Formula  Symmetry  observed  Functional  Calculated band gap Eg [eV]
MgPd3O6  #65  -  HSE06 hybrid DFT  1.34
KSr2IO6  #14  -  HSE06 hybrid DFT  4.68
C7H8N2O4S  #2  -  r²SCAN+rVV10  2.28
YTiP2  R-3m  -  r2SCAN meta-GGA  0.00
Sr2CrO4  P21/m  Sr2CrO4 (I4/mmm): band gap = 0.3 eV (film, in-plane optical conductivity)  r²SCAN+U  1.88
SrAu2  #141  -  HSE06 hybrid DFT  0.00
LiOsCl6  #12  -  HSE06 hybrid DFT  1.82
6H-perovskite Ba3MgSb2O9  -  -  HSE06 hybrid DFT  4.82
CaAg4P2  #65  -  HSE06 hybrid DFT  0.00
RbLiNpSe3  #63  -  r²SCAN+rVV10  0.85
La7AgMn8O23  #38  -  HSE06 hybrid DFT  0.00
CsGa(SeO3)2  #12  -  HSE06 hybrid DFT  5.79